Simulation summary

Calculations on cubic YScAl2 (Fm-3m) with r²SCAN yield an electronic density of states at the Fermi level N(EF) of 0.32 per eV per atom. With r²SCAN, we obtain for tetragonal CsAcTa2O7 (P4/mmm) a principal component of the electric field gradient at the tantalum site of -7.18 ×10²¹ V/m², a quadrupole asymmetry parameter for tantalum of 0.00, an unsigned quadrupole coupling constant (QCC) of Ta of 550 MHz and a maximum tantalum nuclear quadrupole resonance (NQR) frequency of 118 MHz. With r²SCAN, we obtain for tetragonal TaPd5Ag2 (I4/mmm) an average Bader charge of Ta of 1.65 e, an average Bader charge of Pd of -0.35 e and an average Bader charge of Ag of 0.06 e. With r²SCAN, we obtain for tetragonal Pd2Ag2Zn (I4/mmm) a worst-axis resistivity scaling figure of merit ρ0 × λ of 11.6 ×10⁻¹⁶ Ω m². With r²SCAN, we obtain for YPt2Al2 (P4/nmm) a volume of 18.2 A^3/atom. Calculations on rhombohedral germanium diiodide (R-3m) with r²SCAN+rVV10 yield an energy above the convex hull of 0.0 meV atom⁻¹, a cohesive energy of 2.63 eV per atom, a volumetric mass density of 5.06 g/cc and a DFT+SOC formation energy of -0.294 eV per atom. Experiment gives GeI2 (P-3m1) a cohesive energy of 2.31 eV per atom (heats of formation) and a formation enthalpy of -92 kJ/mol, or -0.318 eV/atom (298 K). With r²SCAN+rVV10 shifted to the HSE06 gap, we obtain for monoclinic AgBiBr4 (P2/m) a calculated onset energy in excess of the band gap Eg of 0.63 eV, a direct-transition absorption onset at α = 10 × 10⁴ cm⁻¹ of 3.77 eV, an α_dir(589 nm) of 0.00 per μm and a theoretical maximum power conversion efficiency of a 0.5 μm thick solar cell from direct absorption of 6.2 %. Calculations on tetragonal Cs2SCl4 (I4/mmm) with r²SCAN+rVV10 yield an effective hole mass parallel to the ab plane of 25 m0. Calculations on monoclinic chromium(III) tetraphosphate (P2_1/c) with r²SCAN+U yield a volume of 11.9 A^3/atom. As measured, Cr2P4O13 (P21/c) has a volume of 11.81 Å³/atom (diffraction). Calculations on trigonal NiCr2Te6 (P-31m) with r²SCAN+rVV10 yield a C11 of 72.2 GPa, a C12 of 34.2 GPa, a C13 of 28.2 GPa, a C33 of 36.5 GPa, a C44 of 7.1 GPa and a C15 of 4.5 GPa. Calculations on rhombohedral Sr2LuSbO6 (R-3) with r²SCAN yield an effective hole mass parallel to the ab plane of 2.0 m0 and a hole effective mass along [001] of 1.4 m0. With r²SCAN, we obtain for orthorhombic Nb8Al (Fmmm) a C44 of 53.4 GPa, a C55 of 40.5 GPa and a C66 of 50.6 GPa.